When Ni (Fm-3m) is measured, the C12 is 150 GPa (rounded values), the C44 is 123.5 GPa (10 MHz pulse-echo), the ordered moment is 0.62 μB (for Ni, neutron scattering), the Poisson's ratio is 0.31 (fcc, 298 K), the longitudinal speed of sound is 5814 m/s (293 K, unmagnetized, hard) and the transverse speed of sound is 3 km/s (isotropic). Within PBEsol, Ni (space group Fm-3m) is found to have an elastic modulus C12 of 183.2 GPa, an elastic modulus C44 of 148.9 GPa, a maximum site-projected spin moment of 0.653 μB, a Poisson's ratio (Voigt–Reuss–Hill average) of 0.296, a polycrystalline longitudinal sound velocity of 6.283 km/s and a polycrystalline shear wave velocity of 3.384 km/s.
When Co (Fm-3m) is measured, the C12 is 160 GPa (298 K) and the C44 is 92 GPa (298 K). When Co (cubic close-packed (fcc), nanocrystalline, Fm-3m) is measured, the ordered moment is 1.8 μB (film, 21.6 nm, for Co, 300 K, SQUID magnetometry). Co (space group Fm-3m) was studied in PBEsol, where its elastic modulus C12 equals 199.2 GPa, its elastic modulus C44 equals 165.5 GPa and its maximum site-projected spin moment equals 1.618 μB.